| Compound | Symmetry | Case | Functional | Remark | Result | measured |
|---|---|---|---|---|---|---|
| TiV3O8 | Pm, no. 6 | - | r2SCAN0 | doubtful | computed largest energy gap near the Fermi level 3.612 eV | - |
| LiAl5O8 | P4_332, no. 212 | neutral antisite Al on the Li sublattice, 56 atoms per supercell | PBE0-1/3 | - | computed largest energy gap near the Fermi level 7.029 eV; computed gap between the highest occupied and lowest unoccupied levels 0.000 eV | - |
| Ta2O5 | Cmmm, no. 65 | - | revTPSS | - | computed largest energy gap near the Fermi level 2.251 eV; computed gap between the highest occupied and lowest unoccupied levels 2.251 eV | Ta2O5 (phase not stated): band gap 4.0 eV (n-type) |
| CsSnF3 | Pnma, no. 62 | - | HSE06 | - | computed largest energy gap near the Fermi level 4.728 eV; computed gap between the highest occupied and lowest unoccupied levels 4.728 eV | - |
| ordered In0.5Al0.5N | Pmn2_1, no. 31 | neutral N vacancy (site 2 of 4), 32 atoms per supercell | r2SCAN | doubtful | computed largest energy gap near the Fermi level 1.357 eV | In0.5Al0.5N (alloy, wurtzite, P63mc): optical gap 2.56 eV (film, sputtered on sapphire, degenerate n-type 10^20-10^21 cm-3, Burstein-Moss shifted) |
| Ba4Mg2AsO5 | P1, no. 1 | intermediate pair configuration | HISS | - | computed largest energy gap near the Fermi level 2.257 eV; computed gap between the highest occupied and lowest unoccupied levels 2.257 eV | - |
| KScS2 | R-3m, no. 166 | As substituting for S, on 1 of 14 sublattice sites | HSE06 | - | computed largest energy gap near the Fermi level 1.528 eV; computed gap between the highest occupied and lowest unoccupied levels 0.513 eV; total spin magnetic moment of the cell 1 μB; maximum local spin moment 0.319 μB | - |
| CsCaHF2 | P4/mmm | - | LDA | - | computed largest energy gap near the Fermi level 4.113 eV; computed gap between the highest occupied and lowest unoccupied levels 4.113 eV | - |
| MgTa2N4 | Cmcm, no. 63 | - | HSE06 | - | computed largest energy gap near the Fermi level 1.295 eV; computed gap between the highest occupied and lowest unoccupied levels 1.295 eV | - |
| 15R-ZnS | - | - | DD-RSH-CAM | - | computed largest energy gap near the Fermi level 4.169 eV; computed gap between the highest occupied and lowest unoccupied levels 4.169 eV | ZnS (phase not stated): band gap 3.6 eV (300 K) |
| CsScCdBr6 | P312, no. 149 | S substituting for Br, on 1 of 18 sublattice sites | HISS | doubtful | computed largest energy gap near the Fermi level 2.555 eV | - |
| Cu2ZnGeTe4 | I-4 | Cd substituting for Cu (site 2 of 2), 25% Cd | HSE06 | - | computed largest energy gap near the Fermi level 0.483 eV; computed gap between the highest occupied and lowest unoccupied levels 0.000 eV | - |
| Al3P2Sb | P-4m2, no. 115 | Si substituting for P (site 1 of 2), on 1 of 16 sublattice sites | r2SCAN+D3(BJ)+SOC | - | computed largest energy gap near the Fermi level 0.775 eV; computed gap between the highest occupied and lowest unoccupied levels 0.000 eV | - |
| In3GaP2As2 | Fmm2, no. 42 | Ge substituting for As, on 1 of 8 sublattice sites | HSE06 | doubtful: the run may have ended in a false, metastable or unconverged electronic or spin state | computed largest energy gap near the Fermi level 0.770 eV | - |
| InGa3Te3Se | P3m1 | Bi substituting for Se, 1 in 4 | HSE06+D3(BJ) | - | computed largest energy gap near the Fermi level 0.674 eV; computed gap between the highest occupied and lowest unoccupied levels 0.000 eV | - |
| Mg4Zn11FeSe8Te8 | P3m1, no. 156 | - | LDA | doubtful | computed largest energy gap near the Fermi level 0.272 eV | - |
| LiB6C | Amm2, no. 38 | - | MS-B86bl | - | computed largest energy gap near the Fermi level 1.550 eV; computed gap between the highest occupied and lowest unoccupied levels 1.550 eV | - |
| YTa3N6 | P2_1/m, no. 11 | - | HSE06 | - | computed largest energy gap near the Fermi level 1.340 eV; computed gap between the highest occupied and lowest unoccupied levels 1.340 eV | - |
| CsInF3 | R-3 | neutral He interstitial, 30-atom cell | SG4 | - | computed largest energy gap near the Fermi level 3.013 eV; computed gap between the highest occupied and lowest unoccupied levels 3.013 eV | - |
| CdIn2S2Se2 | C2, no. 5 | Pb substituting for In (site 1 of 2), on 1 of 10 sublattice sites | LDA | doubtful | computed largest energy gap near the Fermi level 0.528 eV | undoped CdIn2S2Se2 (phase not stated): band gap 1.95 eV (298 K) |
| YCrO4F | C2/m, no. 12 | neutral Cr vacancy, 28 atoms per supercell | r2SCAN | - | computed largest energy gap near the Fermi level 1.279 eV; computed gap between the highest occupied and lowest unoccupied levels 0.292 eV | - |
| Cu2Ti3O8 | C2/m | Nb substituting for Ti (site 1 of 2), 1 in 6 | B3LYP | not the ground state | computed largest energy gap near the Fermi level 1.914 eV; computed gap between the highest occupied and lowest unoccupied levels 0.000 eV; total spin magnetic moment of the cell 3 μB; maximum local spin moment 0.674 μB | - |
| Ag2In2SeTe3 | C2 | I substituting for Te (site 1 of 2), 16.7% I | HSE06 | - | computed largest energy gap near the Fermi level 0.747 eV; computed gap between the highest occupied and lowest unoccupied levels 0.000 eV | - |
| Ba6Ni5O15 | R32, no. 155 | - | LAK | - | computed largest energy gap near the Fermi level 0.873 eV; computed gap between the highest occupied and lowest unoccupied levels 0.873 eV | - |
| BiSb5Te9 | P3m1, no. 156 | neutral Sb vacancy (site 3 of 5), 45 atoms per supercell | PBE0 | - | computed largest energy gap near the Fermi level 0.312 eV; computed gap between the highest occupied and lowest unoccupied levels 0.000 eV; maximum local spin moment 0.126 μB | - |
| Ga2Te5 | I4/m, no. 87 | Cr substituting for Ga, on 1 of 8 sublattice sites | BLYP | - | computed largest energy gap near the Fermi level 0.252 eV; computed gap between the highest occupied and lowest unoccupied levels 0.211 eV | Ga2Te5 (I4/m): smallest direct gap 1.36 eV (film, optical absorption corrected for scattering) |
| RbCaH2F | P4/mmm, no. 123 | Mg substituting for Ca, on 1 of 6 sublattice sites | HSE06 | - | computed largest energy gap near the Fermi level 4.077 eV; computed gap between the highest occupied and lowest unoccupied levels 4.077 eV | - |
| RbVN2 | Fd-3m, no. 227 | As substituting for N, on 1 of 16 sublattice sites | r2SCAN0 | - | computed largest energy gap near the Fermi level 1.609 eV; computed gap between the highest occupied and lowest unoccupied levels 1.609 eV | - |
| YTlSeTe | R3m, no. 160 | Zr substituting for Y, on 1 of 7 sublattice sites | HSE06 | doubtful | computed largest energy gap near the Fermi level 0.544 eV | - |
| ordered Ge0.625Si0.375 | P-4m2, no. 115 | neutral antisite Si on the Ge sublattice (site 1 of 3), 32 atoms per supercell | r2SCAN | - | computed largest energy gap near the Fermi level 0.604 eV; computed gap between the highest occupied and lowest unoccupied levels 0.604 eV | - |
| ceria (CeO2) | - | Hf substituting for Ce, on 1 of 8 sublattice sites | HSE06 | - | computed largest energy gap near the Fermi level 3.531 eV; computed gap between the highest occupied and lowest unoccupied levels 3.531 eV | undoped CeO2 (cubic, Fm-3m): band gap 3.2 eV |
| Mo4S2Se5Te | Pm, no. 6 | neutral antisite Te on the Mo sublattice (next to 2 S, 3 Se and 1 Te), 24 atoms per supercell | RS-DDH | - | computed largest energy gap near the Fermi level 0.353 eV; computed gap between the highest occupied and lowest unoccupied levels 0.353 eV | - |